Simulation summary

cubic PtAg₃ (Pm3̄m), at p = 2 GPa / vdW-DF2 (remark: doubtful) / density of states within about 0.2 eV of the Fermi level: 0.273 states/eV per atom
chalcopyrite AgInSe2 (I-42d) / r2SCAN / density: 5.627 g/cm³ / mean distance to the nearest neighbour: 2.621 Å / lattice constant a: 6.151 Å / lattice constant c: 11.87 Å / mean distance from the Ag site to its 4 nearest neighbours: 2.658 Å [measured: density 5.81 g/cm³ (chalcopyrite, X-ray), a = 6.095, c = 11.69 Å (chalcopyrite, 298 K)]
tetragonal K₄SSe (P4/mmm) / r2SCAN / lowest optical phonon at the zone centre (negative if imaginary): 77.51 cm⁻¹ / lattice thermal conductivity along the c axis at 300 K: 2.442 W/(m K) / mean lattice thermal conductivity at 300 K with a single isotope of each element: 2.684 W/(m K)
monoclinic CoIr₃Ge₄ (Pm) / PET-OMat-S (machine-learned potential) / volume: 15.4 Å³ per atom
trigonal RbScGeCl₆ (P312), under biaxial strain of -2.25% in the (101̄0) plane / HSE06 (remark: doubtful: two programs disagree under PBEsol) / lattice constant c: 7.102 Å
cubic MgCu₃B (Pm3̄m) / vdW-DF3-opt1 (remark: without LO-TO splitting) / highest zone-center phonon frequency: 642 cm⁻¹
MgCu2SiSeTe3 (Cm), +1.5% biaxial strain in the (001) plane / r2SCAN (remark: without LO-TO splitting) / highest zone-center phonon frequency: 363 cm⁻¹
orthorhombic Cs₂CaICl₃ (Immm) / PBEsol / mean electron effective mass: 0.42 electron masses
WNi4 (I4/m), +2% uniaxial strain along [100] / BLYP / volume: 12.3 Å³ per atom [measured: unstrained WNi4 (I4/m): volume 11.67 Å³/atom (diffraction)]
tetragonal LuAgO (P4/nmm) / SOGGA / volume: 16.8 Å³ per atom
Bi2ScO4F (C2/m), on the lattice of Bi2TlO4F / HSE06 / calculated band gap: 3.51 eV
tetragonal WPtCu (P4/nmm) / PBEsol / density of states within about 0.2 eV of the Fermi level: 0.471 states/eV per atom / shear modulus (Hill average): 101.1 GPa / Young's modulus (Hill average): 267.1 GPa / elastic constant C11: 464.1 GPa / elastic constant C12: 139.5 GPa / elastic constant C13: 185.1 GPa
monoclinic Ba₂AuIn₃ (Cm), at p = 8 GPa / r2SCAN / lattice constant a: 11.19 Å / lattice constant b: 4.925 Å / density: 8.518 g/cm³ / mean distance to the nearest neighbour: 2.955 Å / shortest distance from Au to its first shell of neighbours: 2.728 Å / longest distance from Au to its first shell of neighbours: 3.706 Å
cubic Ba₂NiSeO₆ (Fm3̄m) / PBEsol (remark: not the ground state) / density: 6.854 g/cm³ / mean distance to the nearest neighbour: 2.078 Å / lattice constant a: 7.898 Å / mean distance from the Ni site to its 6 nearest neighbours: 2.075 Å
tetragonal MgZn₂O₃ (I4̄m2), under biaxial strain of -1% in the (001) plane / PBEsol+U / volume: 11.3 Å³ per atom
AgIn2GaF6 (P-3m1) / PET-MAD-S 1.6 (machine-learned potential) / lowest optical phonon at the zone centre (negative if imaginary): 26.63 cm⁻¹